Simulation summary

rutile hafnium oxide(001), t_film = 11.2 Å by WC → calculated smallest direct gap 3.565 eV; vs experimental value: bulk HfO2 (monoclinic, P21/c): smallest direct gap 5.61 eV (powder, 300 K, diffuse reflectance)
In5AlN6 (P31m), (10-10) surface, 15.6 Å film by HSE06@PBE → calculated smallest direct gap 1.362 eV
rhombohedral In₂SeS (R3m, #160), 2D form, 2L by r2SCAN+D3(BJ) → calculated smallest direct gap 1.623 eV
potassium chloride (KCl), (001) slab, t_film = 12.5 Å by DFT (PBE) → calculated smallest direct gap 5.153 eV; vs experimental value: bulk KCl (Fm-3m): band gap 8.68 eV (from Wannier series limit, n=1 and 2 lines, optical exciton series)
BP (P63/mmc), sheet, 5 layers by DFT (PBE) (remark: doubtful: the gap is so narrow that the bands may be crossed or inverted) → calculated smallest direct gap 0.069 eV; vs experimental value: BP (F-43m): smallest direct gap 4.25 eV (film, photo- and electroreflectance)
chalcopyrite copper indium sulfide by HSE03 → calculated smallest direct gap 1.028 eV; vs experimental value: band gap 1.5 eV (optical absorption and thermoreflectance)
BiSeCl (Pnma) by DFT (PBEsol) → calculated smallest direct gap 1.608 eV
rhombohedral Sb₂Se₂Te (R3̄m, #166), 2D form, 3L by DFT-LDA → calculated smallest direct gap 0.296 eV
GeSi2N4 (P21/m) by PBE0@PBE → calculated smallest direct gap 6.126 eV
Li3AuH4O4 (Cm), sheet, 1 layer by PBE+D3(BJ) → calculated smallest direct gap 2.518 eV
monoclinic sodium azide(100), t_film = 8.9 Å by HSE06@PBE → calculated smallest direct gap 5.463 eV
trigonal InGa₂PAs₂(112̄0) (P3m1, #156), t_film = 8.1 Å by PBE+D3(BJ) → calculated smallest direct gap 1.311 eV
rhombohedral InGaS₃ (R32, #155) by HSE06@PBE → calculated smallest direct gap 1.552 eV; vs experimental value: InGaS3 (P61): band gap 2.73 eV (imaging spectroscopic ellipsometry)
zinc blende SiGe(110) (F4̄3m, #216), 5.9 Å thick hydrogen-passivated film by PBE0@PBE → calculated smallest direct gap 2.818 eV
tetragonal CaHfO₂Te(100) (I4mm, #107), t_film = 7.6 Å by HSEsol → calculated smallest direct gap 1.898 eV
tetragonal In₂PAs (I4̄2d, #122) by DFT (r2SCAN) → calculated smallest direct gap 0.544 eV
tetragonal BeZnSe₂(110) (I4̄2d, #122), t_film = 5.8 Å by HSE06@PBE → calculated smallest direct gap 3.179 eV
indium phosphide (InP) by vdW-DF2 → calculated smallest direct gap 0.702 eV; vs experimental value: band gap 1.35 eV (cubic (-43m))
orthorhombic Al₃P₂As(100) (Imm2, #44), t_film = 7.8 Å by revPBE+D3(BJ) → calculated smallest direct gap 1.611 eV
trigonal Cd₂PCl(112̄0) (P3m1, #156), t_film = 8.6 Å by DFT (r2SCAN) → calculated smallest direct gap 1.175 eV
orthorhombic Sn₂S₃Se (Pmc2₁, #26), 2D form, 1-layer-thick film by DFT-LDA → calculated smallest direct gap 0.991 eV
monoclinic InAl₃AsBi₃(010) (Cm, #8), t_film = 8.9 Å by DFT (PBEsol) → calculated smallest direct gap 0.899 eV
trigonal In₃P₂As(112̄0) (P3m1, #156), t_film = 4.3 Å by HSE06@PBE → calculated smallest direct gap 2.341 eV
rhombohedral Si₂GeSn(112̄0) (R3m, #160), 10.3 Å thick hydrogen-passivated film by PBE+D3 → calculated smallest direct gap 1.191 eV